Calculated properties

Ni2Mo3O8 (P63mc)
functional: MS2
Ni spin moment: 1.60 μ_B
experiment: ordered moment 1.1 μB (hexagonal, polar honeycomb M2Mo3O8 type, single crystal, for Ni, 2 K, single-crystal neutron diffraction)

Bi2MnTe4 (R-3m, No. 166)
functional: r2SCANh
shear modulus (isotropic average): 14.4 GPa
polycrystalline Young's modulus E: 35.7 GPa
Poisson's ratio of a randomly oriented polycrystal: 0.242
elastic modulus C11: 66.2 GPa
elastic modulus C12: 21.2 GPa
elastic modulus C13: 10.9 GPa

fluorite EuF2
functional: rVV10
remark: the same as its TO mode, since it is a metal in this method
zone-center LO phonon frequency: 180 cm-1
experiment: zone-centre LO phonon 347 cm⁻¹ (fluorite, 298 K)

CdCl2-type NiI2
functional: HSEsol
Ni spin moment: 1.50 μ_B
experiment: ordered moment 1.6 μB (for Ni, at 4.2 K)